Computed values

Cs2KAs in #194 / r2SCAN+rVV10 / ρ 3.68 g/cm³ / crystal binding energy relative to isolated atoms 1.86 eV atom⁻¹
NaMnCl3 in #182 / r2SCAN+U / mean atomic volume 21.9 A^3/atom; vs measured: NaMnCl3 (R-3): volume = 23.36 Å³/atom (diffraction)
NaV2HSe2 in #12 / r2SCAN+rVV10 / largest atomic magnetic moment 1.64 μ_B / saturation magnetization 0.00 T / energy of the lowest non-ferromagnetic order relative to the ferromagnetic state -415 meV per magnetic atom
KAuBr4 in #14 / HSE / computed smallest direct gap 2.45 eV
SbAsCl3F5 in #11 / r2SCAN+D4 / ρ 3.28 g/cm³ / energy relative to the most stable decomposition products 16 meV atom⁻¹
PbFCl-type CaBrF in P4/nmm / r²SCAN / formation energy -3.31 eV atom⁻¹
LiLaGe in #189 / r²SCAN / total magnetic moment per atom 0.00 μB/atom
zinc-blende CdTe in F-43m / PBEsol's harmonic phonons / zero-point correction to Eg excluding lattice expansion -22 meV / band gap renormalization at 300 K (fixed lattice) -62 meV
LaOs3B2 in #191 / GGA-PBE / mean atomic volume 14.0 A^3/atom
Ce(HPO3)2 in #164 / HSE / computed smallest direct gap 3.24 eV
BaCo2(PO4)2 in R-3 / r²SCAN / formation energy -2.33 eV atom⁻¹
CsGaSnTe4 in #23 / r²SCAN / ρ 4.46 g/cm³ / energy relative to the most stable decomposition products -6 meV atom⁻¹ / crystal binding energy relative to isolated atoms 2.87 eV atom⁻¹
KAlF4 in #127 / r2SCAN+rVV10 / total magnetic moment per atom 0.00 μB/atom
LiLuO2 in #14 / HSE / total magnetic moment per atom 0.00 μB/atom
Co5Al4Si2 in #71 / r²SCAN / G-modulus 116 GPa / Young's modulus 285 GPa
LiCrTcO4 in #36 / r2SCAN+U / ρ 5.20 g/cm³
Tl2CuF4 in Cmce / r2SCAN+rVV10 / ρ 7.91 g/cm³ / energy relative to the most stable decomposition products -4 meV atom⁻¹ / crystal binding energy relative to isolated atoms 3.69 eV atom⁻¹
K4Cr3O6Cl7 in P-1 / r²SCAN / total magnetic moment per atom 0.15 μB/atom
TlHgF3 in #221 / r²SCAN / ρ 8.27 g/cm³ / energy relative to the most stable decomposition products 54 meV atom⁻¹ / crystal binding energy relative to isolated atoms 2.74 eV atom⁻¹
CaGd3SbO4 in Cm / GGA-PBE / total magnetic moment per atom 0.00 μB/atom
YInF6 in #2 / HSE / computed band gap Eg 6.95 eV
Y(CO3)(OH)·H2O in #4 / r2SCAN+rVV10 / ρ 3.17 g/cm³ / energy relative to the most stable decomposition products 22 meV atom⁻¹ / crystal binding energy relative to isolated atoms 5.30 eV atom⁻¹
Nb2BN in #63 / GGA-PBE / ρ 7.86 g/cm³ / energy relative to the most stable decomposition products 17 meV atom⁻¹ / crystal binding energy relative to isolated atoms 7.33 eV atom⁻¹ / density of states at the Fermi energy 0.28 per eV per atom; vs measured: density = 7.85 g/cm³ (orthorhombic, powder, X-ray density, nitrogen-deficient Nb2BN(1-x), X-ray diffraction)
Cr3VCl2F6 in #12 / r2SCAN+rVV10 / computed smallest direct gap 0.90 eV
AuI2Br in #2 / r2SCAN+rVV10 / ε(0) 15.9
Ac2CrMoO6 in P21/c / r2SCAN+U / total magnetic moment per atom 0.00 μB/atom
Y2NbB4N in #194 / r²SCAN / bulk modulus K 206 GPa
KPdO2(NO3) in #143 / r2SCAN+rVV10 / formation energy -0.84 eV atom⁻¹
CsKPd2F6 in #225 / HSE / largest atomic magnetic moment 1.38 μ_B / saturation magnetization 0.00 T
C3H7O3Br in #1, no spin / r2SCAN+D4 / mean atomic volume 11.1 A^3/atom
C15 TaCo2 in Fd-3m, no spin / GGA-PBE / formation energy -0.22 eV atom⁻¹
cubic spinel LiMn2O4 / r²SCAN / mean atomic volume 9.4 A^3/atom; vs measured: volume = 9.98 Å³/atom (diffraction)